DFT results

zinc-blende Si₀.₅Ge₀.₅, biaxially strained by +1.6% in the (110) plane | PET-MAD-S 1.6 (machine-learned potential) | E_strained − E_unstrained: 5.445 meV per atom | mean in-plane normal stress in the tension-positive convention: 2.549 GPa
AlBNSb [P3m1] | LDA (remark: doubtful) | ⟨vF⟩: 9.235 10⁵ m/s
Ge3Hf2SnO9 [P3m1] | MACE-MPA-0 (machine-learned potential) | E_form: -2.26 eV per atom
C15 ScAl₂ [Fd3̄m] | PBE | lowest q = 0 optical phonon frequency ν_opt (minus sign if imaginary): 159.2 cm^-1
TiWRuAg [P4mm] | PET-OMat-S (machine-learned potential) | compression modulus: 147 GPa
monoclinic CsHSO₄, biaxially strained by -0.5% in the (100) plane | PET-OMAD-S (machine-learned potential) | mean atomic volume: 16.3 Å3/atom; vs experimental value: unstrained CsHSO4 (P21/c): volume = 16.31 Å³/atom (diffraction)
ordered Ge₀.₅Si₀.₅O₂ [C222₁], -1% [001] uniaxial strain | PBEsol | E_strained − E_unstrained: 0.164 meV per atom | uniaxial stress (tension positive): -0.402 GPa
rhombohedral BiFeO₃ [R3c] | HSE06 | theoretical smallest direct gap: 3.333 eV | largest single-site spin moment (m_max): 3.938 μ_B; vs experimental value: ordered moment = 3.9 μB (for Fe, give or take 0.2, including the spin that spreads onto neighbouring oxygen, at 5 K, by inelastic neutron scattering, on a single crystal)
Heusler Co₂FeSi | PBE (remark: without LO-TO splitting) | highest phonon wavenumber at q = 0 (without LO–TO splitting): 313 cm^-1
Cd₃SeTe₂ [Cm], +0.5% [001] uniaxial strain | PBEsol (remark: doubtful: the differences between the cells may be largely numerical noise or rounding) | effective mass of electrons: 0.05 m_0
Ti2N2O [Cmc21], -1% uniaxial strain along [001] | PBE | mean atomic volume: 16.6 Å3/atom
Ca₃GeS [Imma], -4.5% [010] uniaxial strain | PET-OMat-S+D3(BJ) (machine-learned potential) | mean atomic volume: 26.9 Å3/atom